DFT results

[LDA] orthorhombic Cs₄Cl₃Br (space group Pmmm, No. 47): volume = 32.5 Å³ per atom
[r²SCAN] HfOs2 (space group P63/mmc): volume = 16.5 Å³ per atom
[CHGNet 0.3.0 (machine-learned potential)] TiMo (space group Cmmm): volume = 16.1 Å³ per atom
[r²SCAN] tetragonal WTiO₅ (space group I4mm, No. 107): volume = 17.3 Å³ per atom
[rigid-ion Morse (force field)] CaSrTi2O6 (space group Amm2) (remark: doubtful): volume = 11.7 Å³ per atom
[PET-OMAD-S (machine-learned potential)] tetragonal SnCdPb₃S₅ (space group I4mm, No. 107): volume = 24.3 Å³ per atom
[PBE+U] orthorhombic VMgKF₆ (space group Imma, No. 74): volume = 15.8 Å³ per atom
[SevenNet-l3i5 (machine-learned potential)] hexagonal SnAg₃ (space group P-6m2, No. 187): volume = 20.3 Å³ per atom [measured: SnAg3 (Pmmn): volume 18.49 Å³/atom (diffraction)]